Calculated properties

CoPt (space group Pm-3m) by PBEsol → theoretical density 16.10 g/cm3, average nearest-neighbor distance 2.572 angstrom, unit cell dimension a 2.970 angstrom, mean distance d$_{avg}$ of the 8 nearest atoms from the Pt site 2.572 angstrom; vs experiment: CoPt (P4/mmm): density = 15.5 g/cm³ (equiatomic permanent-magnet alloy)
Sc$_{2}$YAlN$_{4}$ (space group No. 12) by PBE → theoretical density 4.640 g/cm3, average nearest-neighbor distance 2.207 angstrom, unit cell dimension a 10.62 angstrom, lattice constant b 3.199 angstrom, c-axis lattice parameter 5.591 angstrom, β (conventional cell) 99.45 degrees
ThRu2 (space group Fd-3m), +1% biaxial strain in the (001) plane by r2SCAN → theoretical density 12.95 g/cm3, average nearest-neighbor distance 2.832 angstrom, minimum first-shell distance around Th 3.122 angstrom, largest Th–ligand distance in the first coordination shell 3.307 angstrom, ε$_{zz}$ (z normal to the (001) plane) -1.877 %
Sn$_{4}$C$_{3}$Ge (space group No. 186) by rev-vdW-DF2 → theoretical density 6.366 g/cm3, average nearest-neighbor distance 2.257 angstrom, unit cell dimension a 3.727 angstrom, c-axis lattice parameter 25.30 angstrom, mean first-shell distance at the Sn site 2.245 angstrom
Mo$_{2}$As$_{3}$ (space group No. 12) by PBEsol → theoretical density 8.173 g/cm3, average nearest-neighbor distance 2.505 angstrom, unit cell dimension a 13.31 angstrom, lattice constant b 3.214 angstrom, c-axis lattice parameter 9.595 angstrom, β (conventional cell) 124.4 degrees; vs experiment: b = 3.235, c = 9.643 Å (quoted from ICSD 43184, on the paper's own axes)
ScAl$_{5}$N$_{6}$ (space group No. 155) by PBE → theoretical density 3.462 g/cm3, average nearest-neighbor distance 1.932 angstrom, unit cell dimension a 5.863 angstrom, c-axis lattice parameter 12.76 angstrom, mean distance d$_{avg}$ of the 5 nearest atoms from the Sc site 2.119 angstrom
In$_{2}$Ga$_{2}$P$_{3}$Sb (space group No. 35), Ima2-type ordering by PBEsol → theoretical density 4.910 g/cm3, average nearest-neighbor distance 2.466 angstrom, unit cell dimension a 8.175 angstrom, lattice constant b 8.248 angstrom, c-axis lattice parameter 5.857 angstrom
omega-phase titanium by PBEsol → theoretical density 4.825 g/cm3, average nearest-neighbor distance 2.671 angstrom, unit cell dimension a 4.515 angstrom, c-axis lattice parameter 2.800 angstrom, closest interatomic contact involving titanium 2.607 angstrom; vs experiment: a = 4.625, c = 2.813 Å (ω, hexagonal, 298 K); Ti (P63/mmc): density = 4.5 g/cm³ (298 K)
calcium hydride chloride (space group No. 194) by PBEsol → theoretical density 2.577 g/cm3, average nearest-neighbor distance 2.444 angstrom, unit cell dimension a 3.793 angstrom, c-axis lattice parameter 7.918 angstrom, mean distance d$_{avg}$ of the 3 nearest atoms from the Ca site 2.190 angstrom; vs experiment: CaHCl (PbClF type, P4/nmm): density = 2.45 g/cm³ (298 K)
La$_{2}$PtZn (space group No. 123) by PBE → theoretical density 8.708 g/cm3, average nearest-neighbor distance 3.193 angstrom, unit cell dimension a 3.745 angstrom, c-axis lattice parameter 7.319 angstrom, mean distance d$_{avg}$ of the 8 nearest atoms from the Pt site 3.167 angstrom
Li2NiMn3O8 (space group R-3m) by PBE (remark: not the ground state) → theoretical density 4.354 g/cm3, average nearest-neighbor distance 1.929 angstrom, unit cell dimension a 5.770 angstrom, c-axis lattice parameter 14.50 angstrom, mean distance d$_{avg}$ of the 6 nearest atoms from the Ni site 2.050 angstrom
CdSnS2 (space group R-3m) by PBEsol → theoretical density 5.623 g/cm3, average nearest-neighbor distance 2.763 angstrom, unit cell dimension a 3.975 angstrom, c-axis lattice parameter 19.12 angstrom, mean distance d$_{avg}$ of the 6 nearest atoms from the Cd site 2.731 angstrom